r²SCAN predicts that the (001) Ti5C4O surface in Immm (15.2 Å film) has an electron work function of 3.50 eV.

r²SCAN+SOC predicts that the (100) Y2IrSi2 surface in P4/mbm (12.9 Å film) has a surface energy γ of 1.56 J m⁻².

r²SCAN predicts that a Ge-on-Ga substitution (site 2 of 2) in In3Ga2As4Sb in R3m (1 in 8) has a lattice parameter a of 4.281 Å, a lattice parameter c of 52.26 Å, an average bond length at the dopant site (4 nearest neighbors) of 2.570 Å and a lattice volume change on a per-atom basis of 0.607 %.

r²SCAN+rVV10 predicts that an Al-on-Sn substitution in SnB2O3F2 in P31m (1 in 8) has a net spin magnetic moment per cell of 1 Bohr magnetons and a highest spin moment of any atom of 0.191 Bohr magnetons.

LDA+U predicts that a Pt-on-Ni substitution in Li2NiO3 in C2/m (1 in 8) has a calculated max. energy gap near E_F of 0.834 eV and a calculated occupied-unoccupied gap of 0.834 eV.

PBEsol predicts that neutral antisite Nb on the Sn sublattice (site 1 of 2) in a sheet of NbSn3S8 (36-atom cell, from the pure elements) has an E_f of -1.88 eV.

r²SCAN+D3(BJ) predicts that a sheet of NbGeTe4 in Cmc2_1 (2 layers) has an electron work function of 4.59 eV.

HSE06 predicts that a neutral Li vacancy (site 6 of 6) in Li6CuB4O10 in P1 (42-atom cell) has a calculated occupied-unoccupied gap of 2.409 eV, a net spin magnetic moment per cell of 1 Bohr magnetons and a highest spin moment of any atom of 0.745 Bohr magnetons.

r²SCAN predicts that the (100) K2CdSnS4 surface in I-42m (15.4 Å film) has an ionization energy of 6.33 eV.

LDA predicts that a sheet of HgGaTeI (remark: doubtful) has an electron affinity χ of 4.27 eV.

HSE06 predicts that Rb2MgCl2Br2 in I4/mmm has a lattice parameter a of 5.054 Å, a lattice parameter c of 17.15 Å, a mass per unit volume of 3.229 g/cm³, a mean nearest-neighbour distance of 2.840 Å and a minimum distance between any two atoms of 2.527 Å.

SCAN gives Sr2OTe in Cmcm a calculated minimum vertical band gap of 1.907 eV.

rVV10 predicts that an I-on-Te substitution (site 1 of 7) in Bi3Sb3S2Te7 in P1 (1 in 14) has a lattice parameter a of 4.455 Å, a b of 10.41 Å, a lattice parameter c of 11.39 Å, an average bond length at the dopant site (6 nearest neighbors) of 3.416 Å and a lattice volume change on a per-atom basis of 1.598 %.

PBEsol predicts that an Au-on-Ag substitution in Y2PdAg in Fm-3m (1 in 8) has a substitutional energy of -1.07 eV.

AM05 gives neutral interstitial Sb in ordered InP0.5Sb0.5 in P3m1 (36-atom cell, from the pure elements) (remark: doubtful: it includes the strain energy of another functional's geometry) an E_f of 1.86 eV.

HSE06 predicts that the (100) CuAsSe surface in Pnma (17.4 Å film) (remark: doubtful) has an electron affinity χ of 4.47 eV.

MACE-MPA-0 (machine-learned potential) gives In3Ga4P2As5 in Cm an aggregate shear-wave velocity V_S of 2.369 km/s and a Debye temperature derived from elastic moduli of 268.2 K.

PBEsol gives the (110) surface of VNi2Ga in Fm-3m (4.0 Å film) an electron work function of 4.85 eV.

HSE12s gives neutral interstitial N in Sr2Au in I4/mcm (24-atom cell) a DOS near E_F (about ±0.4 eV) of 0.562 states/eV per atom.

MS0 predicts that MgTl2Cl4 in C2/m has a calculated E_g of 3.73 eV.

r²SCAN predicts that a neutral Zr-on-Ta antisite in Zr2TaRh in P4/mmm (32-atom cell, from the pure elements) has an E_f of -0.01 eV.

PBEsol predicts that La3Co2Ge4 in C2/m (remark: without LO-TO splitting) has a highest phonon wavenumber at q = 0 (without LO–TO splitting) of 282 cm⁻¹.

HSE06 gives FeNbO4 in C2/m (remark: not the ground state) a calculated max. energy gap near E_F of 2.863 eV, a calculated occupied-unoccupied gap of 2.863 eV and a highest spin moment of any atom of 4.144 Bohr magnetons. Experiment gives FeNbO4 (alloy, Pbcn) a band gap of 2.08 eV (photoelectrochemical spectral response).

SCAN predicts that a neutral Al vacancy defect (site 5 of 6) in Ir3RhAl6 in P3m1 (30-atom cell, from the pure elements) (remark: doubtful: it includes the strain energy of another functional's geometry) has an E_f of 3.93 eV.